Calculations on RuIrGeSi [P4mm, No. 99] with HSE06 hybrid DFT yield an average volume per atom of 13.3 Å³/atom.
Calculations on RhCu₂Al₂ [Cm, No. 8] with HSE06 hybrid DFT yield an average volume per atom of 13.2 Å³/atom.
Calculations on LiFeSn₂O₆ [R3, No. 146] with rigid-ion Morse (force field) (remark: not the ground state) yield an average volume per atom of 11.0 Å³/atom.
With r2SCAN meta-GGA, we obtain for hafnium monosilicide [P6₃/mmc, No. 194] an average volume per atom of 23.8 Å³/atom. In the lab, HfSi (Pnma) shows a volume of 16.97 Å³/atom (diffraction).
Calculations on LiIn₃Mn₄Sn₄ [I4mm, No. 107] with MACE-MPA-0 (machine-learned potential) yield an average volume per atom of 21.2 Å³/atom.
Calculations on 1T-niobium ditelluride [P3̄m1, No. 164] with rVV10 yield an average volume per atom of 28.0 Å³/atom. When NbTe2 (C2/m) is measured, the volume is 26.20 Å³/atom (diffraction).
With HSE06 hybrid DFT, we obtain for Cd₆Zn₂SSe₇ [P3m1, No. 156] ((0001) in-plane biaxial strain of +1.5%) an average volume per atom of 27.6 Å³/atom.
Calculations on HfTiZnIn [P4mm, No. 99] ((001) in-plane biaxial strain of +2.4%) with r2SCAN meta-GGA yield an average volume per atom of 18.5 Å³/atom.